YAg3Te3 (space group R3m)
functional: r²SCAN+rVV10
magnetic moment per atom: 0.00 μB per atom

BaPd2O3 (space group I41/amd)
functional: r2SCAN meta-GGA
atomic volume: 15.8 Å³/atom

Ti3CN (space group R3m)
functional: DFT (PBEsol)
remark: the magnetic order is undecided
magnetic moment per atom: 0.08 μB per atom

rocksalt BaO, (100) face
functional: r2SCAN meta-GGA
IP: 3.20 eV
measured: BaO (Fm-3m): ionisation energy = 5 eV (photoemission threshold)

BiGa2O6 (space group P42/mnm)
functional: r2SCAN meta-GGA
bulk modulus B: 183 GPa

WO2 (space group I4/m)
functional: HSE06 hybrid DFT
density ρ: 9.96 g/cm3
formation energy with respect to competing phases: 224 meV per atom
measured: WO2 (P21/c): density = 11.05 g/cm³

CaNiCo2O6 (space group P-31m), (11-21) surface, no spin
functional: r²SCAN+rVV10
remark: may be polar
surface energy σ: 1.71 J m⁻²

SbSiTe3 (space group P-31m)
functional: HSE06+D3
calculated direct band gap: 0.67 eV
density ρ: 5.95 g/cm3
formation energy with respect to competing phases: -21 meV per atom
measured: SbSiTe3 (R-3): band gap = 0.6 eV (powder, optical absorption edge)

Ge7Te8 (space group P-3m1)
functional: r2SCAN meta-GGA
bulk modulus B: 22 GPa

NaCu2AsSe4 (space group I-42m), (101) face
functional: r2SCAN meta-GGA
IP: 4.65 eV

Tm3O4F (space group C2/c)
functional: HSE06 hybrid DFT
remark: 4f levels left out
calculated bandgap energy: 5.65 eV

MnAlB (space group Cmcm)
functional: r2SCAN meta-GGA
maximum local magnetic moment: 2.37 Bohr magnetons
magnetization: 0.00 T
magnitude of the spin polarization at the Fermi level: 0.00 %
FM stabilisation energy against the most favourable competing order: -97 meV per magnetic atom